Computed values

PBEsol gives Ba7SrIr2S12 [R32] an E_form of -1.64 eV atom⁻¹.

r2SCAN gives YZr₃ intermetallic [P6₃/mmc, no. 194] a length of lattice vector a of 6.698 Å, a lattice constant c of 5.225 Å, a density of 5.931 g cm⁻³, an average distance from each atom to its closest neighbor of 3.230 Å and a minimum nearest-neighbour distance of 3.209 Å.

PBEsol+DMFT predicts that manganese aluminum germanide (Mn₄AlGe) [Pmc2₁, no. 26] has a largest paramagnetic-state d-shell local moment at long times of 2.954 μB and a max. d-shell μ_inst of 3.265 μB.

HSE06 predicts that the (100) surface of Ta7Mo [I4/mmm] (9.2 Å film) (remark: doubtful) has a DOS near E_F (about ±0.2 eV) of 0.783 states/eV per atom.

PBEsol predicts that L12 TiCo3 [Pm-3m] has a volume per atom of 11.1 Å³/atom. As measured, it has a volume of 11.38 Å³/atom (diffraction).

PET-OMat-S (machine-learned potential) gives barium hafnium zirconium oxide (Ba₂HfZrO₆) [Fm3̄m, no. 225] a volume per atom of 15.0 Å³/atom.

MGGAC gives a thin (010)-oriented layer of copper indium sulfide (ca. 8 Å thick, in the ordered crystal's own setting, outermost S sites occupied by Se) a calculated energy band gap of 1.24 eV.

PBEsol gives Al substituting for Ni in CaNi4Ga8 [C2/m] (1 in 8) a ΔE_sub of 0.98 eV.

SCAN+rVV10 gives Co₃Cu intermetallic [P3m1, no. 156] (remark: doubtful: it includes the strain energy of another functional's geometry) an E_form of 0.03 eV atom⁻¹.

HISS gives the (010) surface plane of Au₇Zn₂Ga₂ intermetallic [Imm2, no. 44] (12.4-Å-thick slab) (remark: doubtful) a DOS near E_F (about ±0.2 eV) of 0.209 states/eV per atom.

HSE06 predicts that manganese zirconium germanide (Mn₂ZrGe₂) [I4/mmm, no. 139] (remark: doubtful: it includes the strain energy of another functional's geometry) has an E_form of -0.26 eV atom⁻¹.

HSEsol gives the (001) surface plane of potassium magnesium hydride (K₂MgH₄) [I4/mmm, no. 139] (6.7-Å-thick slab) an ionisation energy of 4.14 eV.

r2SCAN gives BaSr2Zn [P4/mmm] a volume per atom of 43.9 Å³/atom.

PBEsol predicts that neutral B in an interstitial position in titanium gallium nitride (Ti₃GaN₂) [P6₃/mmc, no. 194] (48-atom supercell) has a DOS near E_F (about ±0.4 eV) of 0.437 states/eV per atom.

PBEsol predicts that Rb5CuSb2 [R-3m] has a m_h* (harmonic average over directions) of 1.083 mₑ, a VRH shear modulus G of 5.15 GPa, a VRH Young's modulus of 13.88 GPa, a c11 of 28.42 GPa, a c12 of 12.40 GPa and a c13 of 4.05 GPa.

AM05 gives the (110) surface plane of Sc₂RuIn intermetallic [P4/mmm, no. 123] (4.6-Å-thick slab) a work function φ of 3.49 eV.

evGW0@r2SCAN predicts that Zn₂CdIn₃P₃Se₃ [Cm, no. 8] has a calculated energy band gap of 1.77 eV.

PBEsol predicts that the (101) surface plane of Ca₃Y intermetallic [P4/nmm, no. 129] (11.1-Å-thick slab) has a calculated energy band gap of 0.00 eV.

BEEF-vdW gives chromium gallium carbide MAX phase a DOS near E_F (about ±0.4 eV) of 0.929 states/eV per atom.

LAK gives neutral F in an interstitial position in Ga₅AlAs₃Sb₃ [Cm, no. 8] (36-atom supercell) a calculated maximum gap around the Fermi energy of 0.913 eV and a calculated HOMO-LUMO energy gap ΔE_HL of 0.000 eV.

HSE06 gives the (010) surface of LiTlZnSe2 [C2/m] (8.3 Å film) a calculated energy band gap of 2.74 eV.

rev-vdW-DF2 gives MgPdGa intermetallic [I4mm, no. 107] a DOS near E_F (about ±0.2 eV) of 0.283 states/eV per atom and a ⟨v_F⟩ of 8.630 10⁵ m/s.

HSE06 predicts that a neutral Y vacancy in yttrium cobalt aluminum sulfide (Y₃CoAlS₇) [P6₃, no. 173] (24-site supercell, all Δμ = 0 relative to the elemental phases) (remark: doubtful: it includes the strain energy of another functional's geometry) has a formation energy of 7.68 eV.

MACE-MPA-0 (machine-learned potential) predicts that Co2Ni5RuGe2Si6 [P1] has a volume per atom of 11.8 Å³/atom.

HISS gives CuAuSn intermetallic [I4/mmm, no. 139] a DOS near E_F (about ±0.4 eV) of 0.228 states/eV per atom.

r2SCAN gives molybdenum cobalt nickel silicide (Mo₂CoNi₂Si₄) [Imm2, no. 44] an E_form of -0.11 eV atom⁻¹.

HISS predicts that the (11-20) surface of SrHOI [P63mc] (6.3 Å film) has a calculated energy band gap of 5.17 eV.

r2SCAN gives a substitutional Ta impurity at the Cr site (site 1 of 2) in chromium manganese oxide (Cr₃Mn₃O₈) [C2/m, no. 12] (site fraction 1/6) (remark: not the ground state) a length of lattice vector a of 10.43 Å, a b of 6.021 Å, a lattice constant c of 6.177 Å, an average distance from the dopant site to its 6 nearest neighbors of 1.999 Å and a per-atom volume change ΔV/V_0 of 4.708 %.

AM05 predicts that a neutral Pd-on-Te antisite defect in palladium telluride (Pd₃Te₂) [R32, no. 155] (Pd-rich limit, 35-atom supercell) (remark: doubtful: it includes the strain energy of another functional's geometry) has a formation energy of 2.22 eV.

r2SCAN predicts that the (101̄1) surface plane of scandium indium oxide (ScInO) [R3̄m, no. 166] (5.9-Å-thick slab) has a DOS near E_F (about ±0.2 eV) of 0.255 states/eV per atom.

r2SCAN+rVV10 gives a neutral Al vacancy (site 3 of 4) in ScAlN2 [Pm] (32-atom cell) (remark: doubtful: the cell, or its vacuum, may be too small for this result) a net spin magnetization integrated over the cell of 1 μB and a largest local spin magnetic moment μ_spin of 0.253 μB.

r2SCAN gives the (100) surface of ScRh2Si [I4/mmm] (6.2 Å film) a work function φ of 4.10 eV.